Computed values

Crystal	Space group	Case	Functional	Result	measured
CaSn2N2	R-3m	-	DFT (r2SCAN)	computed electronic band gap 1.66 eV	-
ThPbTeO$_{6}$	P2$_{1}$2$_{1}$2$_{1}$, no. 19	-	DFT (r2SCAN)	volume 15.0 Å^3/atom	-
GaHgCsTe$_{3}$	C2/c, no. 15	-	hybrid DFT (HSE06)	computed smallest direct gap 1.63 eV	-
Al$_{3}$MnSb$_{3}$Se	R3m, no. 160	-	hybrid DFT (HSE06)	computed smallest direct gap 0.99 eV; volumetric mass density 4.21 g cm⁻³; energy relative to competing phases 22 meV per atom	-
VBaTlO$_{4}$	P2$_{1}$2$_{1}$2$_{1}$, no. 19	temperature: 300	Boltzmann equation in PET-MAD, on a structure that the potential relaxed and DFT didn't	mode-averaged relative phonon linewidth ⟨Γ/ω⟩ (MLFF + BTE, 300 K) 11.62 %	-
Al$_{5}$GaY$_{2}$	Amm2, no. 38	-	DFT (r2SCAN)	net magnetization 0.00 μB per atom	-
Si$_{11}$As$_{4}$	C2/m, no. 12	-	hybrid DFT (HSE06)	computed electronic band gap 0.92 eV	-
As$_{4}$S$_{3}$	R3m, no. 160	-	r2SCAN+rVV10	volume 25.9 Å^3/atom	As4S3 (Pnma): volume = 26.08 Å³/atom (diffraction)
MnCd$_{3}$O$_{4}$	Pm$\bar{3}$m, no. 221	-	r2SCAN+U	site magnetic moment (max.) 4.38 μ_B; μ$_{0M}$ 0.00 T; energy by which FM order is favored over the best competing order -17 meV per magnetic atom	-
SiSF$_{8}$	R3, no. 146	(10$\bar{1}$1)-oriented surface	r2SCAN+rVV10	surface energy γ 0.18 J/m^2	-
monoclinic WO$_{2}$	-	-	r2SCAN+U	computed electronic band gap 0.80 eV	-
Al$_{3}$Ga$_{3}$Zn$_{5}$	R3m, no. 160	-	DFT (r2SCAN)	volumetric mass density 5.93 g cm⁻³; energy relative to competing phases 63 meV per atom; cohesive energy (E$_{coh}$) 2.36 eV per atom; total DOS at the Fermi energy 0.33 per eV per atom	-
SnGa$_{4}$	R$\bar{3}$m, no. 166	-	r2SCAN+rVV10	volume 20.3 Å^3/atom	-
In$_{2}$Rb$_{2}$TeS$_{3}$	Fmm2, no. 42	-	r2SCAN+rVV10	shear modulus of elasticity 15 GPa; modulus of elasticity 37 GPa	-
Al$_{2}$GeSiAs$_{2}$	P3m1, no. 156	-	DFT (r2SCAN)	computed smallest direct gap 1.64 eV	-
Ta$_{2}$Tl$_{2}$Si$_{3}$O$_{12}$	P2$_{1}$3, no. 198	temperature: 300	DFT (r2SCAN)	lattice thermal conductivity along the c axis at 300 K (BTE, r2SCAN) 0.84 W m-1 K-1	-
MgCdSe4	R-3	temperature: 300	r2SCAN+rVV10	lattice thermal conductivity along the c axis at 300 K (BTE, r2SCAN) 1.64 W m-1 K-1	-
Ni$_{5}$Ba$_{6}$O$_{15}$	R32, no. 155	temperature: 300, mass of: Ba, mass: 87.6	Boltzmann equation in r2SCAN+U, with Ba's mass set to 87.6	r2SCAN+U BTE mode-averaged phonon linewidth normalized by frequency at 300 K with mass substitution on one element 6.17 %; relative coherence contribution to the lattice thermal conductivity at 300 K (BTE, r2SCAN+U, mass of one element modified) 23.07 %; relative contribution of four-phonon processes to the scattering of heat-carrying modes at 300 K, from the r²SCAN+U Boltzmann transport equation with the atomic mass of one element modified 9.0 %; phonon MFP at 50% κ$_{L}$ accumulation at 300 K from the r2SCAN+U BTE with the atomic mass of one element modified 28.1 nm	-
Hf$_{4}$Si$_{3}$AsTe$_{4}$	P$\bar{4}$2m, no. 111	-	DFT (PBEsol)	resistivity of a square wire of width 8 nm at 300 K 28.2 uOhm cm	-
BiSb3	P2/m	-	DFT (r2SCAN)	volumetric mass density 7.19 g cm⁻³; energy relative to competing phases 14 meV per atom; cohesive energy (E$_{coh}$) 2.47 eV per atom; total DOS at the Fermi energy 0.079 per eV per atom	-
Cs$_{4}$Te$_{3}$S$_{3}$	P2$_{1}$/m, no. 11	(201)-oriented surface	r2SCAN+rVV10	ionization potential (IP) 3.90 eV	-
Mg$_{3}$Te$_{2}$I$_{2}$	Pmn2$_{1}$, no. 31	-	r2SCAN+rVV10	volume 35.8 Å^3/atom	-
AlMgB$_{4}$	Cmmm, no. 65	-	DFT (r2SCAN)	volume 9.3 Å^3/atom	-
HgCa$_{2}$As$_{2}$	Cmc2$_{1}$, no. 36	-	DFT (r2SCAN)	volume 25.4 Å^3/atom	-
Cd$_{5}$Mg$_{3}$S$_{8}$	R3m, no. 160	temperature: 300	Boltzmann equation in PET-MAD, on a structure that the potential relaxed and DFT didn't	directionally averaged lattice contribution to the thermal conductivity at 300 K (MLFF + BTE) 7.29 W m-1 K-1; largest eigenvalue of the κ$_{l}$ tensor at 300 K (MLIP + BTE) 8.93 W m-1 K-1; Boltzmann-transport lattice thermal conductivity κ$_{l}$ along the poorest-conducting direction at 300 K from a machine-learned force field 4.00 W m-1 K-1; ratio of maximum to minimum directional lattice thermal conductivity at 300 K from the Boltzmann transport equation with a machine learning interatomic potential 2.23; isotropic average of κ$_{l}$ at 300 K in the absence of isotopic disorder (MLFF-based Boltzmann transport calculation) 7.60 W m-1 K-1; mode-averaged relative phonon linewidth ⟨Γ/ω⟩ (MLFF + BTE, 300 K) 0.92 %	-
Al$_{2}$BaGe$_{2}$	I4/mmm, no. 139	-	DFT (PBEsol)	shear modulus of elasticity 26 GPa; modulus of elasticity 67 GPa	-
Zn$_{4}$B$_{6}$O$_{12}$Se	I$\bar{4}$3m, no. 217	-	hybrid DFT (HSE06)	computed electronic band gap 6.14 eV	band gap = 4.42 eV (optical)
ZrMnCo4ZnSn	P4/mmm	-	DFT (r2SCAN)	site magnetic moment (max.) 3.59 μ_B; μ$_{0M}$ 0.00 T; magnitude of the spin polarization at the Fermi level 0.00 %; energy by which FM order is favored over the best competing order -5 meV per magnetic atom	-
ScLuO$_{3}$	P6$_{3}$cm, no. 185	-	PBE0	high-frequency dielectric constant ε$_{∞}$ 3.75; lowest zone-centre optical mode frequency 64 cm^-1; highest zone-centre phonon wavenumber with the longitudinal-optical (LO) correction 718 cm^-1	-
Ni$_{11}$Ge$_{2}$O$_{16}$	P$\bar{1}$, no. 2	-	r2SCAN+U	shear modulus of elasticity 92 GPa; modulus of elasticity 239 GPa	-
CsSbS$_{2}$O$_{8}$	P$\bar{3}$, no. 147	(01$\bar{1}$1)-oriented surface	r2SCAN+rVV10	surface energy γ 0.20 J/m^2	-
half-Heusler TaFeSb	F-43m	temperature: 900, bands: hse06, carriers: holes, doping: 19	strained cells' stresses (r2SCAN)	longitudinal modulus M passed to AMSET 322 GPa	-